Computed values

[MACE-MPA-0 (machine-learned potential)] HfZrN (Cmmm): volume per atom = 15.9 Å3/atom
[DFT-PBE] α-Ta2C (P-3m1): volume per atom = 14.0 Å3/atom; vs measured: volume = 13.77 Å³/atom (293 K, diffraction)
[DFT-PBEsol] CaF2 (Fm-3m): volume per atom = 13.3 Å3/atom; vs measured: volume = 13.59 Å³/atom (298 K, diffraction)
[MACE-MPA-0+D3(BJ) (machine-learned potential)] monoclinic ZnMgO2 (Cm), ordering with Cm symmetry, 54% of pairs unlike: volume per atom = 12.0 Å3/atom
[DFT-PBEsol] monoclinic PbHgAuP2 (Cm): volume per atom = 21.9 Å3/atom
[DFT (LDA)] Mo2SSe3 (P-3m1), +0.75% biaxial strain in the (0001) plane: volume per atom = 19.2 Å3/atom
[DFT-PBE] zinc-blende GaSb (F-43m): volume per atom = 30.1 Å3/atom
[PET-OMat-S (machine-learned potential)] rhombohedral VTaCSi (R3m), at p = 5 GPa: volume per atom = 12.6 Å3/atom
[EAM (force field)] orthorhombic Mo2W3 (Fmmm), (001) biaxial strain, ε = -3%: volume per atom = 15.2 Å3/atom
[DFT-PBE] Hf2Ta3C5 (C2/m): volume per atom = 11.7 Å3/atom
[DFT-PBEsol] HfGe2SiO8 (P3m1): volume per atom = 22.0 Å3/atom
[DFT (LDA)] rutile TiO2, (001) biaxial strain, ε = +1.5%: volume per atom = 10.3 Å3/atom; vs measured: unstrained TiO2 (P42/mnm): volume = 10.39 Å³/atom (300 K, diffraction)
[PET-OMat-S (machine-learned potential)] orthorhombic InCo2ZrSc (Cmmm), at p = 2.5 GPa: volume per atom = 16.7 Å3/atom
[PET-OMat-S (machine-learned potential)] kalsilite (AlKSiO4) (P6_3), (0001) biaxial strain, ε = -2%: volume per atom = 14.5 Å3/atom; vs measured: unstrained AlKSiO4 (P63): volume = 14.32 Å³/atom (diffraction)
[DFT (LDA)] monoclinic AlGa2YN4 (Pm), (001) biaxial strain, ε = -0.8%: volume per atom = 12.2 Å3/atom
[PET-OMat-S (machine-learned potential)] trigonal TaSiC2 (P3m1), (0001) biaxial strain, ε = +1.2%: volume per atom = 12.6 Å3/atom
[DFT-r2SCAN] B2 AlNi: volume per atom = 11.7 Å3/atom; vs measured: volume = 11.96 Å³/atom (diffraction)
[PBE+D3(BJ)] In3GaTeSe3 (P3m1), +2% uniaxial strain along [11-20]: volume per atom = 29.6 Å3/atom
[AM05] orthorhombic Pb4S2SeTe (Cmmm): volume per atom = 28.7 Å3/atom
[PET-OMat-S+D3(BJ) (machine-learned potential)] Hg4SSeTe2 (P-42m): volume per atom = 31.4 Å3/atom
[CHGNet 0.3.0+D3(BJ) (machine-learned potential)] rhombohedral Bi2S3 (R-3m), +2% [11-20] uniaxial strain: volume per atom = 25.2 Å3/atom; vs measured: unstrained Bi2S3 (Pnma): volume = 25.36 Å³/atom (diffraction)
[DFT-PBE] monoclinic TiZrZn2O6 (C2/m): volume per atom = 12.8 Å3/atom
[DFT-PBE] monoclinic GaAl2In2As5 (C2): volume per atom = 26.2 Å3/atom
[MACE-MPA-0 (machine-learned potential)] trigonal CrTiTe2 (P-3m1) (remark: doubtful: it relaxed to a cell whose proportions differ from the given one's by over 8%): volume per atom = 22.7 Å3/atom